ordered Al0.25Ga0.75P (I-42m, #121) / PBEsol / formation energy -0.4 eV per atom
Cu2Ni (Immm, #71) / PBEsol / cell volume per atom 11 A^3/atom
half-Heusler NiHfSi, at 8 GPa / PBE / cell volume per atom 16 A^3/atom
HgNa2O2 (I4/mmm, #139), at 2.5 GPa / PET-OMAD-S (machine-learned potential) / cell volume per atom 15 A^3/atom [observed: HgNa2O2 (I4/mmm) at ambient pressure: volume 15.58 Å³/atom (diffraction)]
AlNiCuTa (P4mm, #99) / PBE / near-Fermi-level density of states (DOS, window half-width ≈ 0.2 eV) 0.699 states/eV per atom / average electron speed at the Fermi level 4.541 10⁵ m/s
Bi2Mg2Sr (P-3m1, #164) / PBEsol / formation energy -0.6 eV per atom
antifluorite Li2Se (Fm-3m, #225), +1.5% biaxial strain in the (001) plane / PBEsol on HSE06 bands + spin-orbit coupling / μn (directional avg., T = 300 K) 113.1 cm2/V·s / 300 K electron mobility averaged within the strain plane 127.5 cm2/V·s / out-of-plane electron mobility at 300 K under in-plane strain 84.39 cm2/V·s
AlBAs2 (P-4m2), +2% biaxial strain in the (001) plane / PBEsol / bulk modulus B0 86 GPa
HfZrCO (P3m1) / PBEsol / density 10.20 g cm⁻³ / average nearest-neighbor distance 2.267 Å / cell parameter a 3.174 Å / length of lattice vector c 5.558 Å / mean distance between the oxygen site and the 6 closest atoms 2.358 Å
L10 CuNi / r2SCAN (remark: doubtful: it includes the strain energy of another functional's geometry) / formation energy 0.1 eV per atom
rock-salt BaTe (Fm-3m), at 3 GPa / GW (G0W0@PBE) / calculated Eg^dir 2.582 eV
PdRuSi2 (P4/mmm, #123) / PET-OMat-S (machine-learned potential) / bulk modulus B0 186 GPa
hexagonal ReB2 / PET-OMAD-S (machine-learned potential) / second-order elastic constant C44 256.9 GPa / Poisson's ratio (Hill) 0.188 / vL (polycrystal) 7.191 km/s / S-wave velocity of the polycrystalline material 4.458 km/s / Debye characteristic temperature from elastic data 704.3 K [observed: C44 269 GPa (hexagonal ReB2 type, 295 K, resonant ultrasound spectroscopy), Poisson's ratio 0.21 (hexagonal ReB2 type, 295 K, resonant ultrasound spectroscopy), Debye temperature 738 K (polycrystal, 300 K, from elastic constants, resonant ultrasound spectroscopy)]
MgBe2P2 (P-3m1) / PBEsol+D3(BJ) / calculated E_gap 1.0 eV
TaCoNiAl (P4mm) / PBEsol / near-Fermi-level density of states (DOS, window half-width ≈ 0.2 eV) 0.645 states/eV per atom / average electron speed at the Fermi level 3.666 10⁵ m/s / G_Hill 96.47 GPa / E_VRH 250.8 GPa / second-order elastic constant C11 308.3 GPa / second-order elastic constant C12 154.3 GPa
rock-salt PbTe (Fm-3m), +1.5% biaxial strain in the (001) plane / PBEsol0 / calculated Eg^dir 1.584 eV [observed: unstrained PbTe (rocksalt, Fm-3m): smallest direct gap 0.32 eV (300 K, direct)]